Computed values

When ThCr2Si2-type LaPd2As2 is calculated with revTPSS, the average volume per atom is 19.1 A^3/atom. When Na2O2 in P-62m is calculated with PET-MAD (a learned potential that was trained on r2SCAN), at its own relaxed structure and not DFT's, the average volume per atom is 12.1 A^3/atom. In the lab, Na2O2 (P-62m) shows a volume of 12.48 Å³/atom (diffraction). We ran PBE+D3 on Nb5Ga3 in I4/mcm and found that its average volume per atom is 16.4 A^3/atom. When it is measured, the volume is 16.78 Å³/atom (diffraction). When alpha-CsCl in Pm-3m is calculated with LAK (remark: without LO-TO splitting), the highest-frequency Γ mode without LO–TO splitting is 104 cm-1. Measurements on CsCl (Pm-3m) find a highest zone-centre phonon of 101 cm⁻¹ (film, far-infrared transmission). When Cr2N in P-31m is calculated with r2SCAN-L, the average volume per atom is 10.1 A^3/atom. As measured, it has a volume of 9.97 Å³/atom (diffraction). We ran SCAN on rock-salt CaTe and found that its rigidity modulus μ of the isotropic aggregate is 26.4 GPa, its E (polycrystalline average) is 65.0 GPa, its isotropic Poisson's ratio is 0.229, its C11 is 90.2 GPa, its C12 is 14.9 GPa and its C13 is 14.9 GPa. When Bi2WO6 in Pca21 (on the r2SCAN structure) is calculated with evGW0, the theoretical VBM–CBM gap is 3.92 eV. We ran BEEF-vdW on face-centered cubic Au and found that its v_L is 2.80 km s⁻¹, its shear sound velocity is 0.997 km s⁻¹ and its T_Debye is 126 K. As measured, it has a longitudinal speed of sound of 3.291 km/s (298 K, quasi-isotropic), a transverse speed of sound of 1190 m/s (fcc) and a Debye temperature of 165 K (fcc). When Mg2Si in Fm-3m is calculated with r2SCAN+rVV10, the cell parameter a is 6.327 angstrom. As measured, it has a = 6.34 Å (300 K). When vulcanite CuTe in Pmmn is calculated with vdW-DF2, the v_L is 2.15 km s⁻¹, the shear sound velocity is 1.07 km s⁻¹ and the T_Debye is 111 K. When alpha-quartz-type GaAsO4 in P3_121 is calculated with PBE+D3, the theoretical VBM–CBM gap is 3.25 eV. We ran PBE0 on Ba4Ag3Ge20 in Pm-3n and found that its cell parameter a is 10.886 angstrom. In experiments on it, a = 10.847 Å (clathrate type I, 298 K). We ran DFT-PBE on Ni2TiSn in Fm-3m and found that its formation energy per atom is -0.43 eV atom⁻¹. In the lab, it shows a formation enthalpy of -187 kJ/mol (298 K, direct reaction calorimetry). When MgAl2O4 spinel (on the r2SCAN structure) is calculated with AFQMC, the atomisation energy per atom is 6.16 eV atom⁻¹. In the lab, it shows a cohesive energy of 6.101 eV per atom. When TlSe-type TlInSe2 is calculated with r2SCAN0, the formation energy per atom is -0.75 eV atom⁻¹. We ran r2SCANh on chalcopyrite CuAlTe2 and found that its formation energy per atom is -0.49 eV atom⁻¹. When Be2C in Fm-3m is calculated with DFT-PBEsol, the C33 is 581 GPa, the C44 is 212 GPa and the C66 is 212 GPa. We ran vdW-DF3-opt2 on Ag2MoI4O14 in C2/c and found that its cell parameter a is 12.315 angstrom, its lattice parameter b is 5.669 angstrom, its cell parameter along the c axis is 17.378 angstrom and its unit-cell angle β is 98.83 deg. We ran HSEsol on FeGe(OH)6 in P1 and found that its formation energy per atom is -1.36 eV atom⁻¹. When Cs2W3O9(TeO3) in P6_3 is calculated with revPBE, the average volume per atom is 18.1 A^3/atom. Experiment gives it a volume of 16.03 Å³/atom (296 K, diffraction). We ran r2SCAN-L on L12 FePd3 and found that its cell parameter a is 3.890 angstrom. When it is measured, a = 3.84 Å (L1_2 (AuCu3 type)). We ran BEEF-vdW on RuSe2 in Pa-3 and found that its average volume per atom is 18.4 A^3/atom. Experiment gives it a volume of 17.41 Å³/atom (diffraction). We ran B3LYP on NaIn(TeO3)2 in Pbca and found that its theoretical VBM–CBM gap is 4.71 eV. When Th2S3 in Pnma is calculated with B3LYP, the net magnetic moment μ is 0.00 Bohr magnetons per atom.